Simulation summary

CsIrS2 (space group R-3m) by DFT-PBEsol -> hole effective mass (harmonic mean over directions) 0.717 m_0, Hill-averaged shear modulus GH 45.34 GPa, Young's modulus E in the Hill approximation 113.9 GPa, elastic constant C11 178.1 GPa, elastic constant C12 51.19 GPa
triclinic BeNa2GeSe3S (space group P1), under biaxial strain of -1.5% in the (001) plane by DFT-PBEsol -> E_strained − E_unstrained 2.385 meV atom⁻¹, mean biaxial stress (tension positive) -1.123 GPa
tetragonal dimanganese phosphide (Mn2P) (space group P4/nmm), with the lattice vectors of Mn2As by DFT-r2SCAN -> lowest ω_opt(Γ) (< 0 if imaginary) 105.1 cm-1
CuInTe2 (space group I-42d), -0.5% biaxial strain in the (110) plane by DFT-r2SCAN -> volume per atom 30 A^3/atom; vs experiment: unstrained CuInTe2 (I-42d): volume = 29.33 Å³/atom (diffraction)
monoclinic CuPt2 (space group C2/c), with the lattice vectors of Al2Cu by DFT-PBEsol -> e-ph coupling constant 0.489, electron mean free path at 300 K 4.447 nm
SrNi2Si2 (space group I4/mmm) by DFT-PBEsol -> in-plane ρλ product 8.908 10⁻¹⁶ Ω m², ρ0λ along c 11.30 10⁻¹⁶ Ω m², Poisson's ratio (Voigt–Reuss–Hill average) 0.249, polycrystalline longitudinal sound velocity 5.508 km s⁻¹, transverse elastic wave velocity in the polycrystal 3.183 km s⁻¹, θD from the mean sound velocity 416.3 K
tetragonal Al3Rh2Nb (space group P4/mmm), ε_biax = +2% in the (001) plane, all other strains zero by DFT-r2SCAN (remark: without LO-TO splitting) -> maximum zone-center phonon frequency (no LO-TO splitting) 376 cm-1
trigonal Zn2Mg2S3Te (space group P3m1) by mBEEF -> volume per atom 24 A^3/atom
Ca3In2Al (space group Cmmm) by BEEF-vdW -> formation enthalpy -0.4 eV per atom
BeCd2HgTe4 (space group I-42m) by DFT-HSE06 -> frequency of the highest optical mode at Γ in the computed cell 424.8 cm-1, formation energy referenced to the I-42m phases of BeCd3Te4 and BeHg3Te4 0.818 meV atom⁻¹
BN (space group F-43m), +1.2% uniaxial strain along [001] by DFT-HSE06 (remark: without LO-TO splitting) -> maximum zone-center phonon frequency (no LO-TO splitting) 1075 cm-1; vs experiment: unstrained BN (zinc blende (cubic), F-43m): highest zone-centre phonon = 1056 cm⁻¹ (Raman scattering)
trigonal IrLiRb2Br6 (space group P-3m1), under biaxial strain of +1.2% in the (11-20) plane by DFT-r2SCAN -> E_strained − E_unstrained 0.720 meV atom⁻¹, mean biaxial stress (tension positive) 0.306 GPa
tetragonal Co2RuNb (space group P4/mmm) by WC -> electronic DOS in a window of about ±0.2 eV centered on the Fermi energy 1.043 states/eV per atom, average electron speed at the Fermi level 3.293 10⁵ m/s
orthorhombic PtIr (space group Pmma) by DFT (LDA) (remark: doubtful) -> average electron speed at the Fermi level 3.169 10⁵ m/s
rhombohedral V2Nb2C3 (space group R3m) by DFT-PBEsol -> volume per atom 11 A^3/atom
monoclinic Pd4LuLaBa2P4 (space group C2/m) by DFT-HSE06 -> electronic DOS in a window of about ±0.4 eV centered on the Fermi energy 0.206 states/eV per atom, formation energy referenced to the P-3m1 phases of BaLaPd2P2 and BaLuPd2P2 12.66 meV atom⁻¹
La2OS2 (space group Ibam) by DFT-r2SCAN -> hole effective mass (harmonic mean over directions) 0.639 m_0
Ag2CaSnCl6 (space group R3) by PBE0 -> volume per atom 27 A^3/atom
orthorhombic PtRuO4 (space group Cmmm), P = 6 GPa by DFT-r2SCAN -> electronic DOS in a window of about ±0.2 eV centered on the Fermi energy 0.567 states/eV per atom
rhombohedral ZnSrAsI (space group R-3m) by rVV10 -> volume per atom 30 A^3/atom
trigonal Zn2KRbP2 (space group P-3m1) by PBEsol on HSE06 bands + SOC -> μn (directional avg., T = 300 K) 334.8 cm²/Vs, ab-plane electron mobility μe at T = 300 K 383.1 cm²/Vs, 300 K electron mobility along the crystallographic c-axis 238.1 cm²/Vs, directionally averaged hole mobility at 300 K 53.39 cm²/Vs, basal-plane μp at 300 K 77.78 cm²/Vs, hole mobility along the c axis at 300 K 4.629 cm²/Vs
tetragonal SnCuNi2 (space group I4/mmm), under biaxial strain of -1% in the (001) plane by DFT-r2SCAN -> lowest ω_opt(Γ) (< 0 if imaginary) 144.9 cm-1
CuCdGaS3 (space group Cm) by DFT-HSE06 -> formation enthalpy -0.7 eV per atom
B3 quicklime by HSE06+BSE -> index of refraction at 589 nm (excitons included) 1.894; vs experiment: CaO (cubic, Fm-3m): refractive index = 1.838 (at 589 nm, 298 K)
cubic Pd7Co (space group Fm-3m) by HSE12 (remark: doubtful) -> electronic DOS in a window of about ±0.2 eV centered on the Fermi energy 0.382 states/eV per atom
Re4S4Te3Se (space group R3m), -0.5% biaxial strain in the (0001) plane by DFT-r2SCAN -> E_strained − E_unstrained 0.608 meV atom⁻¹, mean biaxial stress (tension positive) -0.933 GPa
tetragonal Sr2Se3 (space group I4_1md), P = 2 GPa by DFT-HSE06 -> cell parameter a 5.843 Å, cell length c 15.85 Å, ρ_calc 5.059 g/cm^3, average nearest-neighbour interatomic distance 2.770 Å, minimum distance from Se to its nearest neighbors 2.381 Å, d_max from Se to its first coordination shell 3.181 Å
Li2TeI6 (space group P-31m) by r2SCAN+D3(BJ) -> volume per atom 35 A^3/atom
orthorhombic GaTi2Ge3 (space group Amm2) by WC -> electronic DOS in a window of about ±0.2 eV centered on the Fermi energy 0.329 states/eV per atom
MgPtO3 (space group R3c) by MACE-MPA-0 (machine-learned potential) -> elastic constant C44 89.09 GPa, Poisson's ratio (Voigt–Reuss–Hill average) 0.318, polycrystalline longitudinal sound velocity 5.761 km s⁻¹, transverse elastic wave velocity in the polycrystal 2.974 km s⁻¹, θD from the mean sound velocity 448.2 K
CaNiCu (space group Imma) by AM05 (remark: doubtful: it includes the strain energy of another functional's geometry) -> formation enthalpy -0.1 eV per atom
monoclinic Al7Ni (space group C2/m) by WC -> electronic DOS in a window of about ±0.2 eV centered on the Fermi energy 0.376 states/eV per atom